Simulation summary

| Formula | Space group | Method | Result | experiment |
|---|---|---|---|---|
| tetragonal Pt6GeSb | I4mm, #107 | DFT-PBE | ρ_calc 17.11 g/cc; mean nearest-neighbour distance 2.761 Å; cell parameter a 3.928 Å; unit-cell edge length c 17.17 Å; mean distance between the germanium site and the 12 closest atoms 2.810 Å | - |
| rhombohedral PbAl2ZrO6 | R32, #155 | DFT-r2SCAN | ρ_calc 7.122 g/cc; mean nearest-neighbour distance 1.972 Å; cell parameter a 5.296 Å; unit-cell edge length c 12.91 Å; mean distance between the zirconium site and the 3 closest atoms 2.072 Å | - |
| tetragonal Ag2PdBr4 | P4/mmm, #123 | DFT-PBEsol | ρ_calc 6.133 g/cc; mean nearest-neighbour distance 2.593 Å; cell parameter a 6.947 Å; unit-cell edge length c 3.600 Å; mean distance between the silver site and the 8 closest atoms 3.046 Å | - |
| rhombohedral sodium metaantimonite (NaSbO2) | R-3m, #166 | DFT-PBEsol | ρ_calc 5.178 g/cc; mean nearest-neighbour distance 2.386 Å; cell parameter a 3.417 Å; unit-cell edge length c 16.82 Å; mean distance between the antimony site and the 6 closest atoms 2.351 Å | - |
| Sn2PbSiO8 | C2 | DFT-PBE | ρ_calc 5.876 g/cc; mean nearest-neighbour distance 1.911 Å; cell parameter a 5.949 Å; b lattice parameter 5.914 Å; unit-cell edge length c 9.651 Å; angle between the a and c axes of the conventional cell 91.02 ° | - |
| cubic Hf3NbO8 | Pm-3m, #221 | DFT-r2SCAN | ρ_calc 9.922 g/cc; mean nearest-neighbour distance 2.172 Å; cell parameter a 5.021 Å; mean distance between the niobium site and the 8 closest atoms 2.171 Å | - |
| GaScO3 | R-3c | DFT-r2SCAN | ρ_calc 4.660 g/cc; mean nearest-neighbour distance 1.861 Å; cell parameter a 5.258 Å; unit-cell edge length c 14.53 Å; mean distance between the gallium site and the 3 closest atoms 1.798 Å | - |
| tetragonal Hf2Ni | I4/mcm, #140 | DFT-r2SCAN | ρ_calc 13.05 g/cc; mean nearest-neighbour distance 2.679 Å; cell parameter a 6.358 Å; unit-cell edge length c 5.233 Å; mean distance between the hafnium site and the 15 closest atoms 3.115 Å | a = 6.405, c = 5.252 Å (diffraction) |